Simulation summary

## montroydite (HgO) [#62], bromine atom occupying an oxygen lattice site (Br$_{\mathrm{O}}$), 1/16 substitution
r2SCAN+D3(BJ) results
unit cell dimension a: 6.796 Å
lattice parameter b: 5.674 Å
lattice constant c: 3.620 Å
mean distance between the dopant and its 2 nearest neighbours: 2.694 Å
relative change in volume per atom: 7.155 %

## Ge$_{3}$Si$_{5}$ [#156]
DFT (PBE) results
unit cell dimension a: 3.927 Å
lattice constant c: 12.97 Å

## GeSb2Se2Te2 [R3m], Zn substituting for Sb (site 2 of 2), 1 in 8
rev-vdW-DF2 results
unit cell dimension a: 4.118 Å
lattice constant c: 40.20 Å
mean distance between the dopant and its 6 nearest neighbours: 3.004 Å
relative change in volume per atom: -1.301 %

## Ni$_{3}$Al$_{4}$ [#12]
DFT (PBEsol) results
unit cell dimension a: 11.29 Å
lattice parameter b: 3.841 Å
lattice constant c: 4.751 Å
ρ$_{calc}$: 4.806 g cm⁻³
nearest-neighbor distance averaged over all atoms: 2.392 Å
β (conventional cell): 107.7 degrees

## WMo [#65]
DFT (PBE) results
unit cell dimension a: 3.170 Å
lattice parameter b: 4.489 Å
lattice constant c: 13.44 Å
ρ$_{calc}$: 14.57 g cm⁻³
nearest-neighbor distance averaged over all atoms: 2.738 Å
closest atom–atom distance: 2.731 Å

## Fe$_{2}$RhCo [#63]
DFT (PBE) results
unit cell dimension a: 5.863 Å
lattice parameter b: 8.310 Å
lattice constant c: 4.126 Å
ρ$_{calc}$: 9.037 g cm⁻³
nearest-neighbor distance averaged over all atoms: 2.497 Å
closest atom–atom distance: 2.487 Å

## SnO [#62]
rVV10 results
unit cell dimension a: 11.82 Å
lattice parameter b: 3.427 Å
lattice constant c: 3.909 Å
ρ$_{calc}$: 5.648 g cm⁻³
nearest-neighbor distance averaged over all atoms: 2.163 Å
mean interlayer spacing ⟨d⟩: 5.912 Å
experiment: SnO (tetragonal, PbO (red) type, P4/nmm): density 6.25 g/cm³

## AgPtCu [P3m1], Au substituting for Pt, 11.1% Au
DFT (PBEsol) results
unit cell dimension a: 2.748 Å
lattice constant c: 6.630 Å
mean distance between the dopant and its 12 nearest neighbours: 2.768 Å
relative change in volume per atom: 0.647 %

## rhombohedral GeSe [R3m]
DFT (PBEsol) results
unit cell dimension a: 3.916 Å
lattice constant c: 9.816 Å
experiment: c = 10.01 Å (powder XRD)

## LiHS [#26], phosphorus atom occupying a sulfur lattice site (P$_{\mathrm{S}}$) (site 1 of 2), 1/8 substitution
r2SCAN meta-GGA results
unit cell dimension a: 6.018 Å
lattice parameter b: 4.034 Å
lattice constant c: 7.834 Å
average distance from the dopant site to its nearest neighbor: 1.416 Å
relative change in volume per atom: 1.759 %

## Mg$_{2}$ZnCl$_{6}$, two-dimensional crystal
DFT (PBE) results
unit cell dimension a: 3.639 Å
lattice parameter b: 18.89 Å
thickness between the outermost atoms: 2.763 Å

## LuScSi$_{2}$O$_{7}$ [#5], calcium atom occupying a scandium lattice site (Ca$_{\mathrm{Sc}}$), 1/4 substitution
DFT (PBE) results
unit cell dimension a: 6.716 Å
lattice parameter b: 8.845 Å
lattice constant c: 4.761 Å
mean distance between the dopant and its 6 nearest neighbours: 2.357 Å
relative change in volume per atom: 2.239 %

## Al$_{2}$B$_{3}$N$_{5}$ [#8], tin atom occupying an aluminum lattice site (Sn$_{\mathrm{Al}}$) (site 1 of 2), 1/6 substitution
DFT (PBEsol) results
unit cell dimension a: 9.099 Å
lattice parameter b: 2.777 Å
lattice constant c: 7.004 Å
mean distance between the dopant and its 4 nearest neighbours: 2.032 Å
relative change in volume per atom: 3.287 %

## chalcopyrite AgGaS$_{2}$, zinc atom occupying a gallium lattice site (Zn$_{\mathrm{Ga}}$), 1/8 substitution
DFT (PBE) results
unit cell dimension a: 5.776 Å
lattice constant c: 10.68 Å
mean distance between the dopant and its 4 nearest neighbours: 2.344 Å
relative change in volume per atom: -0.360 %

## Mn$_{3}$Sn [#194]
DFT (PBEsol) results
unit cell dimension a: 5.367 Å
lattice constant c: 4.248 Å

## NiPd3SiGe3 [Pm]
DFT (PBEsol) results
remark: doubtful: the k-mesh, or the interpolation on it, may be too coarse
unit cell dimension a: 5.648 Å
lattice parameter b: 3.460 Å

## ScAsSe$_{2}$Te [#160]
PBE+D3(BJ) results
unit cell dimension a: 3.873 Å
lattice constant c: 27.76 Å

## SnGe$_{3}$ [#42]
r2SCAN meta-GGA results
unit cell dimension a: 4.169 Å
lattice parameter b: 9.998 Å
lattice constant c: 10.46 Å

## Ga$_{3}$Al$_{2}$N$_{5}$ [#119], silicon atom occupying a gallium lattice site (Si$_{\mathrm{Ga}}$) (site 2 of 2), 1/15 substitution
DFT (PBE) results
unit cell dimension a: 3.176 Å
lattice constant c: 22.37 Å
mean distance between the dopant and its 4 nearest neighbours: 1.789 Å
relative change in volume per atom: -0.229 %

## CaPbTi2O6 [Pmm2]
DFT (PBE) results
unit cell dimension a: 3.750 Å
lattice parameter b: 7.623 Å
lattice constant c: 4.748 Å
ρ$_{calc}$: 5.370 g cm⁻³
nearest-neighbor distance averaged over all atoms: 1.973 Å
mean bond length at the Ca site for 8-fold coordination: 2.529 Å

## GeSi$_{5}$N$_{8}$ [#6], carbon atom occupying a nitrogen lattice site (C$_{\mathrm{N}}$) (site 5 of 8), 1/16 substitution
DFT (PBEsol) results
unit cell dimension a: 7.710 Å
lattice parameter b: 2.957 Å
lattice constant c: 7.697 Å
mean distance between the dopant and its 3 nearest neighbours: 1.821 Å
relative change in volume per atom: 1.295 %

## B3 AlP, zinc atom occupying an aluminum lattice site (Zn$_{\mathrm{Al}}$), 1/27 substitution
DFT (PBE) results
unit cell dimension a: 5.505 Å
mean distance between the dopant and its 4 nearest neighbours: 2.387 Å
relative change in volume per atom: -0.055 %

## TiW3C2N2 [P3m1], Si substituting for C (next to 6 W), 1 in 8
DFT (PBEsol) results
unit cell dimension a: 2.912 Å
lattice constant c: 11.35 Å
mean distance between the dopant and its 6 nearest neighbours: 2.308 Å
relative change in volume per atom: 3.062 %

## α-GeTe [R3m], Sb substituting for Te, under +1.6% of biaxial strain in the (0001) plane, 1 in 16
DFT (PBEsol) results
unit cell dimension a: 4.230 Å
lattice constant c: 10.21 Å
mean distance between the dopant and its 6 nearest neighbours: 2.916 Å
relative change in volume per atom: -1.268 %